Simulation summary

PBEsol gives monoclinic LiVO$_{3}$ (ε_[001] = -1.5%, uniaxial) a calculated band gap of 3.06 eV. In experiments on unstrained LiVO3 (C2/c), the band gap is 3.1 eV (powder, 295 K, diffuse reflectance).
PBE0@PBE predicts that SrCaO2 (space group P-6m2) (+1% uniaxial strain along [1-100]) has a calculated band gap of 5.64 eV.
GFN1-xTB (tight binding) predicts that TaNb3S4Se4 (space group P3m1) (+2.4% biaxial strain in the (0001) plane) has a calculated band gap of 0.00 eV.
PBEsol predicts that FeAs2 (space group Pnnm) has a calculated band gap of 0.21 eV. In the lab, it shows a band gap of 0.22 eV.
PBE gives AlIn$_{2}$Ga$_{3}$As$_{6}$ (space group Cm) (shear strain of +2.4% between the [001] and [010] directions) a calculated band gap of 0.00 eV.
PBE+D3(BJ) predicts that HfZrBr4Cl4 (space group P2) (+1.5% uniaxial strain along [100]) has a calculated band gap of 2.86 eV.
HSE06@PBE gives ZrHfO4 (space group Cmmm) (on the lattice of ZrGeO4) a calculated band gap of 6.00 eV.
PBE predicts that PbSiCSn (space group P3m1) has a calculated band gap of 0.00 eV.